Compound, Space group, Case, lab value, Functional, Remark, Result
Rh (rhodium), -, -, "bulk modulus 251 GPa (powder, 295 K, X-ray diffraction in a diamond anvil cell)", r2SCAN, -, K0 284 GPa
CoGe4O10, P42/mnm, -, -, r2SCAN+U, -, net magnetic moment μ 0.00 Bohr magnetons per atom
monoclinic AgRhP2O7, #14, -, -, r2SCAN+D4, -, average volume per atom 11.6 Å³ per atom
monoclinic Cu5V12O30, #12, -, -, r2SCAN, the magnetic order is undecided, net magnetic moment μ 0.11 Bohr magnetons per atom
tetragonal PbZrO4, #88, -, -, HSE06, -, calculated E_gap 2.97 eV
(010) orthorhombic ZnSiSe surface, #31, another termination, -, r2SCAN, -, surface energy σ 0.44 J/m²
Si39C41, P-42m, -, -, r2SCAN, -, average volume per atom 10.2 Å³ per atom
orthorhombic Ca2ZnAs2, #36, -, -, HSE06, -, calculated E_gap 1.53 eV
orthorhombic Ni2SiP, #62, -, -, r2SCAN, -, calculated E_gap 0.00 eV
rhombohedral Sc2AsSe, #166, -, -, r2SCAN, -, mass per unit volume 4.94 g cm⁻³; energy relative to the most stable decomposition products 6 meV atom⁻¹; atomization energy per atom 5.12 eV atom⁻¹; N(EF) 0.42 per eV per atom
Tl3NbS4, Fdd2, (100) surface, -, r2SCAN+rVV10, perhaps lowered by a distortion, surface energy σ 0.29 J/m²
rhombohedral WSi2N4, #160, -, -, r2SCAN+rVV10, -, shear modulus G 102 GPa; Young's modulus 247 GPa
CaCu16In8B7Se31Br, P1, -, -, r2SCANh, -, calculated E_gap 1.43 eV
monoclinic Pb17BiTi6O36, #6, -, -, HSE06, -, calculated E_gap 1.45 eV
orthorhombic Mg4CdTeSe4, #44, -, -, r2SCAN+rVV10, -, K0 48 GPa
(100) orthorhombic Ni5Be4Si2 surface, #71, NM calculation, -, r2SCAN, -, surface energy σ 2.16 J/m²
Ge3Te5, P-3m1, -, -, r2SCAN, -, net magnetic moment μ 0.00 Bohr magnetons per atom
HgCd2SeS2, Cmc21, (010) surface, -, r2SCAN+rVV10, -, surface energy σ 0.42 J/m²
tetragonal ZnBeO2, #122, -, -, r2SCAN, -, mass per unit volume 4.93 g cm⁻³; energy relative to the most stable decomposition products 43 meV atom⁻¹; atomization energy per atom 5.00 eV atom⁻¹
monoclinic YZrGe2, #11, -, -, r2SCAN+rVV10, -, mass per unit volume 6.60 g cm⁻³; energy relative to the most stable decomposition products 18 meV atom⁻¹; atomization energy per atom 5.55 eV atom⁻¹; N(EF) 0.34 per eV per atom
Al2TeO6, P42/mnm, -, -, G0W0 from r2SCAN (with r2SCAN's spin-orbit coupling added), -, calculated direct QP gap (G₀W₀+SOC) 5.36 eV; calculated G₀W₀+SOC gap difference Eg(direct) − Eg(fundamental) 0.00 eV
rhombohedral CaSb2Te4, #166, "temperature: 300, doping: 20", -, scattering in proportion to the density of states in r2SCAN with spin-orbit coupling, -, "Seebeck coefficient at room temperature and an electron concentration of 10²⁰ cm⁻³ with a scattering rate proportional to the density of states 7 μV K⁻¹; S (p = 10²⁰ cm⁻³, T = 300 K, τ⁻¹ ∝ DOS) 18 μV K⁻¹"
orthorhombic GdAg9Au17, #44, -, -, r2SCAN, -, K0 127 GPa
tetragonal Co3NiPt5, #107, -, -, r2SCAN, -, shear modulus G 101 GPa; Young's modulus 265 GPa